Crystal & Functional & VRH Poisson's ratio & Longitudinal sound velocity v$_l$ (polycrystalline) [km/s] & Polycrystalline transverse sound velocity [km/s] & θ$_D$ from the mean sound velocity [K] & experiment \\
\hline
fcc Al & optB88-vdW & 0.364 & 6.064 & 2.803 & 365.1 & Poisson's ratio = 0.34 (bulk), longitudinal speed of sound = 6.42 km/s (polycrystal, 295 K), transverse speed of sound = 3.1 km/s (torsion wave in bar), Debye temperature = 390 K (fcc, calorimetric) \\